Calculated properties

Formula	Space group	System	Theory	Remark	Result	expt.
YNiSb	F-43m	+2.4% biaxial strain in the (001) plane	PBEsol	-	min. optical phonon freq. at Γ (imag. as negative) 154.8 cm⁻¹; isotropic average of the lattice thermal conductivity tensor at 300 K 7.378 W/m·K; κL perpendicular to c at 300 K 6.796 W/m·K; lattice thermal conductivity κL along c at 300 K 8.544 W/m·K; mean κ_lat of the monoisotopic crystal at T = 300 K 7.534 W/m·K	unstrained YNiSb (F-43m): thermal conductivity 2.3 W/(m K) (300 K, lattice part)
rock-salt YSe	Fm-3m	-	PBEsol	-	compression modulus 87 GPa	bulk modulus 82 GPa (powder, high-pressure energy-dispersive XRD)
BaMg2Bi2	P-3m1	-	LDA	-	compression modulus 38 GPa	-
hexagonal TiRhAl2	P-6m2	lattice parameters set to TiAgAl2 values	PBEsol	-	DOS near EF (about ±0.2 eV) 0.868 states/eV per atom; average band velocity magnitude at EF 3.001 10⁵ m/s; free-carrier plasma energy averaged over all directions 4.226 eV; basal-plane Drude plasma energy ħω_p 4.675 eV; Drude ħω_p (c-axis component) 3.143 eV; ⟨ρλ⟩ (orientational average) 10.35 10⁻¹⁶ Ω m²	-
YAuSn	P63mc	-	PBEsol	-	lattice parameter a 4.641 Å; lattice parameter c 7.334 Å; mass density 9.823 g cm⁻³; mean distance to the closest neighbouring atom 2.842 Å	a = 4.636, c = 7.373 Å (diffraction)
NiPd	I41/amd	-	PBEsol	-	DOS near EF (about ±0.2 eV) 1.565 states/eV per atom; average band velocity magnitude at EF 2.550 10⁵ m/s; spin polarization around the Fermi energy -78.68 %; maximum spin magnetic moment on a single atom 0.805 μB	-
rock-salt CaO	-	+0.8% uniaxial deformation along [111]	PBEsol	-	lattice parameter a 4.783 Å; mass density 3.404 g cm⁻³; mean distance to the closest neighbouring atom 2.392 Å; shortest Ca nearest-neighbour distance 2.392 Å; maximum first-shell Ca–neighbour separation r_max 2.392 Å; average transverse strain -0.179 %	unstrained CaO (Fm-3m): a = 4.811 Å; unstrained CaO (cubic, Fm-3m): density 3.34 g/cm³ (298 K)
orthorhombic WNbC2	Imm2	-	PBE	-	atomic volume 11.0 Å³ per atom	-
B1 NaBr	-	at 2 gigapascals	r²SCAN	-	me* 0.31 m₀	-
AuCu3-type LaPd3	-	-	r²SCAN	-	atomic volume 18.5 Å³ per atom	volume 18.89 Å³/atom (diffraction)
tetragonal Ru3Mo	P4/mmm	lattice parameters set to W3Mo values	PBEsol	-	DOS near EF (about ±0.2 eV) 1.866 states/eV per atom; C11 273.5 GPa; C12 16.74 GPa; C13 256.7 GPa; C33 2.67 GPa; C44 113.7 GPa	-
Cs2GeCl6	Fm-3m	-	PBEsol+D3(BJ)	-	atomic volume 27.1 Å³ per atom	volume 29.56 Å³/atom (diffraction)
trigonal NiTi2	P-3m1	-	PBE	-	atomic volume 15.1 Å³ per atom	NiTi2 (Fd-3m): volume 15.11 Å³/atom (diffraction)
CsCl-type RuGa	-	ε_biax = +2% in the (110) plane	PET-MAD-S 1.6 (machine-learned potential)	-	ΔE vs. the undeformed cell 9.435 meV atom⁻¹; avg. in-plane stress (+ = tension) 5.359 GPa	-
tetragonal TiMoGe2	P4mm	-	r²SCAN	-	compression modulus 161 GPa	-
tetragonal Al2AsSb	P-4m2	ε_biax = -2% in the (001) plane	PBEsol+SOC	-	min. optical phonon freq. at Γ (imag. as negative) 70.07 cm⁻¹	-
tetragonal HfZrTi2N4	P4mm	-	r²SCAN	-	lattice parameter a 3.130 Å; lattice parameter c 8.822 Å; mass density 8.097 g cm⁻³; mean distance to the closest neighbouring atom 2.117 Å	-
T2-MgAl2C2	P-3m1	+2% uniaxial strain along [11-20]	HSE03	-	calculated lowest direct band-gap energy E_dir 3.405 eV	-
cubic VFeP	F-43m	-	PBEsol	-	calculated VBM–CBM gap 0.28 eV	-
rhombohedral MgZnSe2	R-3m	-1.2% uniaxial deformation along [0001]	MACE-MPA-0 (machine-learned potential)	-	atomic volume 19.9 Å³ per atom	-
rhombohedral Ga3AlAs4	R3m	-	PBEsol	-	atomic volume 22.7 Å³ per atom	-
cubic SrF2	-	ε_biax = -2.4% in the (001) plane	r²SCAN	-	atomic volume 15.8 Å³ per atom	unstrained SrF2 (Fm-3m): volume 16.26 Å³/atom (diffraction)
bcc W	-	ε_biax = -1% in the (111) plane	GFN1-xTB (tight binding)	-	atomic volume 16.9 Å³ per atom	unstrained W (Im-3m): volume 15.85 Å³/atom (diffraction)
WVC2	R3m	-	PBEsol	-	C13 207.5 GPa; C33 319.9 GPa; C44 59.41 GPa; free-carrier plasma energy averaged over all directions 4.968 eV; basal-plane Drude plasma energy ħω_p 4.953 eV; Drude ħω_p (c-axis component) 4.998 eV	-
cubic YHg	Pm-3m	-	PBEsol	-	E_form -0.62 eV atom⁻¹	-
rock-salt ScP	Fm-3m	-	PBEsol	without LO-TO splitting	highest Γ-point phonon frequency 323 cm⁻¹	-
tetragonal Mg2AgAuSb2	P-4m2	-	PET-OMAD-S (machine-learned potential)	-	atomic volume 22.5 Å³ per atom	-
orthorhombic NbTi3N4	Cmmm	-	r²SCAN	-	atomic volume 9.8 Å³ per atom	-
tetragonal TaAl	P4/mmm	-	optB88-vdW	-	atomic volume 16.9 Å³ per atom	-
φ-AgIn2	I4/mcm	-	PBEsol	-	ρ0λ along c 9.573 10⁻¹⁶ Ω m²	-
hexagonal LaCu2	P6/mmm	at 2.5 gigapascals	r²SCAN	-	atomic volume 19.9 Å³ per atom	LaCu2 (P6/mmm) at ambient pressure: volume 20.76 Å³/atom (diffraction)
tetragonal Cd2SSe	P-4m2	+1% uniaxial deformation along [001]	PET-MAD-S 1.6 (machine-learned potential)	-	atomic volume 27.1 Å³ per atom	-